Calculated properties

crystal	space group	case	method	remark	result	lab value
GaAl3As4	P-4m2	Sn substituting for Ga, 1 in 4	GGA-PBE	-	calculated widest gap near the Fermi level 0.989 eV; calculated gap between filled and empty levels 0.000 eV	undoped Ga0.25Al0.75As (alloy, F-43m): band gap = 2.0 eV (300 K, indirect, Schottky barrier photoresponse)
Hf2ZrTiO8	Pmm2	neutral Va_Hf (site 1 of 2), supercell size: 24 atoms	GGA-PBE	doubtful: the moment doesn't fit the electron count, so bands are partly filled on this k-mesh	calculated widest gap near the Fermi level 1.586 eV; calculated gap between filled and empty levels 0.000 eV	-
Zn6S5Se	P3m1	-	GGA-PBEsol	-	calculated widest gap near the Fermi level 1.561 eV; calculated gap between filled and empty levels 1.561 eV	-
Na3BN2	P21/c	-	WC	-	calculated widest gap near the Fermi level 1.765 eV; calculated gap between filled and empty levels 1.765 eV	-
GeSi2N4	R3m	-	r²SCAN	-	calculated widest gap near the Fermi level 3.020 eV; calculated gap between filled and empty levels 3.020 eV	-
Ge2Si3C5	P3m1	neutral C_Ge (site 1 of 2), supercell size: 40 atoms	HSE	-	calculated widest gap near the Fermi level 2.492 eV; calculated gap between filled and empty levels 2.492 eV	-
Li4SSe	R-3m	P_S, 1/4 substitution	GGA-PBE	-	calculated widest gap near the Fermi level 2.217 eV; calculated gap between filled and empty levels 0.000 eV	-
LaYAl2O6	Imm2	-	HSE06+D3(BJ)-ATM	-	calculated widest gap near the Fermi level 5.752 eV; calculated gap between filled and empty levels 5.752 eV	-
MoSSe	P-6m2	-	PBE0	-	calculated widest gap near the Fermi level 1.799 eV; calculated gap between filled and empty levels 1.799 eV	MoSSe (Janus 1H monolayer, P3m1): optical gap = 1.75 eV (monolayer, 77 K, photoluminescence)
Al3V3N8	R3	-	vdW-DF2	doubtful	calculated widest gap near the Fermi level 0.218 eV	-
Mg5ZnS6	Cmmm	neutral Va_S (site 2 of 4), supercell size: 24 atoms	HSE06@PBE	-	calculated widest gap near the Fermi level 2.496 eV; calculated gap between filled and empty levels 2.496 eV	-
magnesium germanium nitride (MgGeN2)	P3m1	-	HSE	-	calculated widest gap near the Fermi level 1.443 eV; calculated gap between filled and empty levels 1.443 eV	MgGeN2 (Pna21): band gap = 4.28 eV (film, optical transmittance)